SbAsF6 [Pm, monoclinic] by PET-MAD-S 1.6+D3(BJ) (machine-learned potential) (remark: doubtful: it relaxed to a cell whose proportions differ from the given one's by over 8%) -> volume 15.9 Å³/atom
ordered Zr0.5Ti0.5O2 [Pmn2_1, orthorhombic], +1% [100] uniaxial strain by DFT (PBE) -> calculated smallest direct gap 3.343 eV; vs expt.: unstrained Zr0.5Ti0.5O2 (alloy, Pbcn): band gap 3.65 eV (diffuse reflectance at room temperature)
Ba2AuSbS4 [Pmmm], at 1.5 GPa by DFT (PBEsol) -> volume 26.6 Å³/atom
cubic BaTiO3 [Pm-3m, cubic], -3% [111] uniaxial strain by PET-OMAD-S (machine-learned potential) -> volume 12.3 Å³/atom; vs expt.: unstrained BaTiO3 (Pm-3m): volume 13.61 Å³/atom (diffraction)